formula, space group, case, theory, remark, result, lab value
AgAlSe₂ (silver aluminum selenide), "P4₂/m, No. 84", -, r²SCAN+D3(BJ), -, computed minimum vertical band gap 3.123 eV, "AgAlSe2 (chalcopyrite, I-42d): band gap 2.55 eV"
ordered Na₀.₅Li₀.₅HgI₃, "Cm, No. 8", -, r²SCAN+SOC, -, average volume per atom 38.4 A^3/atom, -
ordered In₀.₄Al₀.₆As₀.₆Sb₀.₄, "R3m, No. 160", -, r2SCAN, -, average volume per atom 27.5 A^3/atom, -
Y₃As₂Bi, "P-3m1, No. 164", -0.8% isotropic strain within the (0001) plane, PET-OMat-S (machine-learned potential), without LO-TO splitting, maximum zone-center phonon frequency (no LO-TO splitting) 190 cm^-1, -
Zn₃Se₂Te, "Pmm2, No. 25", -, PET-OMat-S (machine-learned potential), -, VRH shear modulus G 24.67 GPa; VRH Young's modulus 63.61 GPa; Poisson's ratio (Hill) 0.289; polycrystalline P-wave velocity 3.993 km s⁻¹; polycrystalline shear wave velocity 2.174 km s⁻¹; elastic-constant Debye temperature T_D 245.2 K, -
Pt2InF8, C2/m, +2% biaxial strain in the (010) plane, r2SCAN, -, longest Pt–X distance (X = first-shell neighbor) 2.040 Å, -
RbTlIn₂Cl₄ (rubidium thallium indium chloride), "P2/m, No. 10", "+3.6% biaxial strain parallel to (010), zero out-of-plane strain", DD-RSH-CAM, -, computed E_gap 4.06 eV, -
K₂ZnGeCl₆, "R3, No. 146", +3% isotropic strain within the (10-10) plane, r2SCAN, -, "strain energy E_s 1.357 meV/atom; average in-plane normal stress (+ tensile, − compressive) 0.251 GPa", -
ordered Ge₀.₅Si₃.₅C, "R3m, No. 160", P = 2 GPa, r2SCAN, -, average volume per atom 16.1 A^3/atom, -
B1 CdS, -, -, SCAN+rVV10, -, average volume per atom 20.0 A^3/atom, CdS (F-43m): volume 24.81 Å³/atom (diffraction)
ordered Sr₀.₅Ca₀.₅Sb₂, "P-1, No. 2", +0.5% isotropic strain within the (001) plane, r2SCAN, without LO-TO splitting, maximum zone-center phonon frequency (no LO-TO splitting) 171 cm^-1, -
intermetallic ZnPd₂In, "P4/mmm, No. 123", -, LDA, -, lowest zone-center optical phonon frequency (negative if imaginary) 120.0 cm^-1, -
ordered Sr₀.₇₅Ca₀.₂₅F₂, "I4/mmm, No. 139", -, r2SCAN, -, average volume per atom 15.5 A^3/atom, -
LaBiO₂S, "I4mm, No. 107", -, SCAN+rVV10, -, formation energy per atom -2.27 eV/atom, -
VTi₂SiC₄, "P3m1, No. 156", "uniaxial [11-20] strain of -1.5%, laterally clamped", r2SCAN, without LO-TO splitting, maximum zone-center phonon frequency (no LO-TO splitting) 802 cm^-1, -
Be₂CdZn₂Te₅ (beryllium cadmium zinc telluride), "R3m, No. 160", -, optB88-vdW, -, effective mass of electrons 0.11 mₑ, -
Ba2SrO3, Cmcm, -, r2SCAN, doubtful, orientationally averaged effective hole mass (harmonic average) 0.893 mₑ, -
intermetallic BaPtInSn₂, "Imm2, No. 44", -, PBEsol, without LO-TO splitting, maximum zone-center phonon frequency (no LO-TO splitting) 179 cm^-1, -
TaTi₂AlB (tantalum titanium aluminum boride), "P4/mmm, No. 123", -, r²SCAN+SOC, -, average volume per atom 15.6 A^3/atom, -
ScRuPtSn, I-4m2, -, HSE06, -, computed E_gap 0.00 eV, -
intermetallic NbCo₂Zn, "Fm-3m, No. 225", "+2.4% biaxial strain parallel to (001), zero out-of-plane strain", PET-OMat-S (machine-learned potential), -, lowest zone-center optical phonon frequency (negative if imaginary) 177.3 cm^-1, -
Ta₂GaC MAX phase, "P6₃/mmc, No. 194", -, SevenNet-l3i5 (machine-learned potential), -, average volume per atom 14.4 A^3/atom, -
HgZnS2, Cm, -, PBEsol, -, average volume per atom 22.0 A^3/atom, -
intermetallic MgLa₄Cu, "P4/mmm, No. 123", -, r2SCAN, -, average volume per atom 30.5 A^3/atom, -
ZrHf₂S₂Se₄, "P-3m1, No. 164", -, optB88-vdW, doubtful: the gap is so narrow that the bands may be inverted, orientationally averaged effective hole mass (harmonic average) 0.264 mₑ, -
BiCuSeO, "P4/nmm, No. 129", -1.5% isotropic strain within the (001) plane, r²SCAN0, -, computed E_gap 2.29 eV, "unstrained BiCuSeO (tetragonal ZrCuSiAs type, P4/nmm): band gap 0.8 eV (powder, 300 K, UV-Vis diffuse reflectance)"
intermetallic Ti₅MoCo₄, "P4/mmm, No. 123", +1.5% isotropic strain within the (110) plane, PBEsol, -, "density of electronic states g(E) within roughly 0.2 eV on either side of the Fermi level 1.048 states/eV per atom; strain energy E_s 4.687 meV/atom; average in-plane normal stress (+ tensile, − compressive) 3.684 GPa", -
CsCa₂TaO₅ (cesium calcium tantalum oxide), "Immm, No. 71", -, r2SCAN, doubtful, orientationally averaged effective hole mass (harmonic average) 1.846 mₑ, -
LaLuSi₂O₇, "C2, No. 5", -, PBEsol, -, ε_s 10.9, -
ordered Sn₀.₅Si₀.₅O₂, "I-4, No. 82", +3% isotropic strain within the (001) plane, PBEsol, -, average volume per atom 18.5 A^3/atom, -
Mg₂ZnN₂ (magnesium zinc nitride), "I4/mmm, No. 139", -2% [100] uniaxial strain, PBEsol, -, average volume per atom 11.7 A^3/atom, -
Cd2Zn2S3Se, Cmm2, +1.2% uniaxial strain along [010], HSE06, -, computed minimum vertical band gap 2.247 eV, -